ZrO2 in P42/nmc; r2SCAN; Hill shear modulus: 73.69 GPa; Hill Young's modulus EH: 196.1 GPa; elastic stiffness c11: 379.1 GPa; elastic stiffness c12: 228.3 GPa; elastic stiffness c13: 66.72 GPa [measured: Young's modulus = 207 GPa (tetragonal, ceramic); ZrO2 (monoclinic, P21/c): shear modulus = 96.3 GPa (polycrystal, 298 K)]
Ni2V2GeSi in P4mm, no. 99; r2SCAN; ρ: 7.087 g/cm³; avg. NN distance rNN: 2.351 Å; unit-cell parameter a: 3.454 Å; unit cell dimension c: 6.283 Å; mean distance between the vanadium site and the 13 closest atoms: 2.773 Å
ordered TaSe0.75S1.25 in P3m1, no. 156; mBEEF; density of states within about 0.4 eV of the Fermi energy: 0.458 states/eV per atom
Mg2SiO4 in Cmc21, no. 36, at p = 5 GPa; HSE06; volume: 8.4 Å³ per atom [measured: Mg2SiO4 (Pnma) at ambient pressure: volume = 10.37 Å³/atom (295 K, diffraction)]
yttrium indium gallium nitride Y2In2GaN5 in R-3m, no. 166, using the Sc2In2GaN5 cell parameters; r2SCAN; lowest ω_opt(Γ) (< 0 if imaginary): 88.62 1/cm; average ε∞: 7.692; direction-averaged n(0): 2.773; birefringence Δn (ne − no): -0.070
Cd4S3Se in I4/mmm, -1% uniaxial strain along [100]; HSE06; volume: 20.9 Å³ per atom
barium strontium niobium oxide Ba3SrNb2O9 in P-3m1, no. 164, -4.5% biaxial strain parallel to (10-10); HSE06; unit cell dimension c: 7.345 Å; ρ: 6.193 g/cm³; avg. NN distance rNN: 2.140 Å; shortest O nearest-neighbour distance: 1.871 Å; maximum first-shell O–neighbour separation r_max: 2.146 Å; lattice strain perpendicular to the (10-10) planes: 4.008 %
chalcopyrite ZnGeP2 in I-42d, no. 122; LDA; volume: 19.2 Å³ per atom [measured: volume = 20.05 Å³/atom (diffraction)]
VAsO5 in P4/nmm, no. 129, using the VPO5 cell parameters; PBEsol+U+D3(BJ)-ATM; calculated smallest valence-to-conduction band gap at the same k-point: 2.469 eV
intermetallic NbRh2Zn in I4/mmm, no. 139; PET-OMAD-S (machine-learned potential); lowest ω_opt(Γ) (< 0 if imaginary): 153.1 1/cm
In4P2AsSb in P3m1, no. 156, -3% biaxial strain parallel to (0001); LDA; ΔE vs. the undeformed cell: 20.12 meV per atom; average in-plane stress (σxx + σyy)/2 (tensile > 0): -3.986 GPa
Cu4Si2Te5S in Cm; r2SCAN; volume: 24.4 Å³ per atom
eta-Hf3N2; HSE06; volume: 13.9 Å³ per atom
LaNdRh4Pt6 in Immm; HSE06; calculated bandgap: 0.00 eV
β-Mg2Si, -1% biaxial strain parallel to (111); PBEsol; volume: 20.8 Å³ per atom [measured: unstrained Mg2Si (Fm-3m): volume = 21.34 Å³/atom (diffraction)]
Mo3TiSe2Te6 in P3m1, no. 156; rVV10; K0: 40 GPa
SnIn3Ge2Sb3 in R3, no. 146; HSE06; K0: 36 GPa
cesium yttrium thallium selenide CsY2TlSe4 in P-6m2, no. 187; HSE06; volume: 30.8 Å³ per atom
beta-BeO; r2SCAN; unit-cell parameter a: 4.604 Å; unit cell dimension c: 2.683 Å; ρ: 2.921 g/cm³; avg. NN distance rNN: 1.614 Å [measured: a = 4.75, c = 2.74 Å (β), density = 2.69 g/cm³ (rutile, high-temperature form, above about 2050 C)]
SnGe3 in P3m1, -3% uniaxial strain along [11-20]; LDA; density of states within about 0.2 eV of the Fermi energy: 0.106 states/eV per atom; ΔE vs. the undeformed cell: 7.202 meV per atom; applied uniaxial stress (σ > 0 for tension): -3.040 GPa
intermetallic La2Sc4InGa5 in I4/mmm, no. 139; vdW-DF-cx (remark: doubtful: it includes the strain energy of another functional's geometry); ΔH_mix relative to LaSc2In3 (P4/mmm) and LaSc2Ga3 (P4/mmm): 13.28 meV per atom
AlGa3P3N in Pm, no. 6; r2SCAN; average electron effective mass: 0.20 m_0
In2PbBr2I2 in C2/m; r2SCAN; calculated bandgap: 1.86 eV
tantalum niobium cobalt silicide Ta3NbCo4Si4 in P-43m, no. 215; HSE06; formation energy per atom: -0.54 eV/atom
intermetallic TaFeIrAl in F-43m, no. 216; revTPSS; volume: 14.0 Å³ per atom
titanium gallium arsenide Ti6GaAs2 in P-62m, no. 189; r2SCAN; ρ: 5.790 g/cm³; avg. NN distance rNN: 2.599 Å; unit-cell parameter a: 6.837 Å; unit cell dimension c: 3.591 Å; mean distance between the gallium site and the 6 closest atoms: 2.499 Å
CoSrO6Br in P312, no. 149, uniaxial [0001] strain of +1%; r2SCAN; average transverse strain: -0.167 %
ordered CdS0.4Se0.6 in R3m, no. 160, -0.5% biaxial strain parallel to (0001); PBEsol; volume: 26.6 Å³ per atom
intermetallic Hg3Cu in I4/mmm, no. 139; PBEsol; lowest ω_opt(Γ) (< 0 if imaginary): 30.48 1/cm
ordered HgSe0.75Te0.25 in P3m1, no. 156; Stillinger-Weber (force field); Hill shear modulus: 16.83 GPa; Hill Young's modulus EH: 45.21 GPa; elastic stiffness c11: 70.47 GPa; elastic stiffness c12: 37.68 GPa; elastic stiffness c13: 34.96 GPa; elastic stiffness c33: 77.06 GPa
zirconium vanadium phosphide ZrVP in P-62m, no. 189; r2SCAN (remark: doubtful); volume: 15.5 Å³ per atom [measured: ZrVP (Pnma): volume = 15.39 Å³/atom (diffraction)]
TiAuAgCs2S4 in C222, no. 21, at p = 1 GPa; HISS+SOC; calculated smallest valence-to-conduction band gap at the same k-point: 3.050 eV